First-principles data

r²SCAN+D3 gives HgIn2S4 (Fd-3m) a formation enthalpy of -0.7 eV per atom. r²SCAN0 gives olivine LiFePO4 a formation enthalpy of -2.5 eV per atom. Experimentally, it has a formation enthalpy of -1616 kJ/mol (triphylite, 298 K). vdW-DF2 predicts that MnPSe3 (R-3) has a formation enthalpy of -0.2 eV per atom. PBE predicts that NaCl-type NaH has a formation enthalpy of -0.2 eV per atom. When it is measured, the formation enthalpy is -56 kJ/mol (298 K, calorimetry). LAK gives ζ-Fe2N-type V2C a formation enthalpy of -0.5 eV per atom. Experimentally, V2C (phase not stated) has a formation enthalpy of -146 kJ/mol (298 K). LDA gives pyrite-type RhSe2 a formation enthalpy of -0.5 eV per atom. SCAN predicts that chalcopyrite AgGaSe2 (I-42d) has a formation enthalpy of -0.5 eV per atom. In experiments on AgGaSe2 (I-42d), the formation enthalpy is -239.4 kJ/mol (298 K, EMF). PBE0 predicts that RbSb (P2_12_12_1) has a formation enthalpy of -0.5 eV per atom. In the lab, it shows a formation enthalpy of -100 kJ/mol (298.15 K, National Bureau of Standards selected value).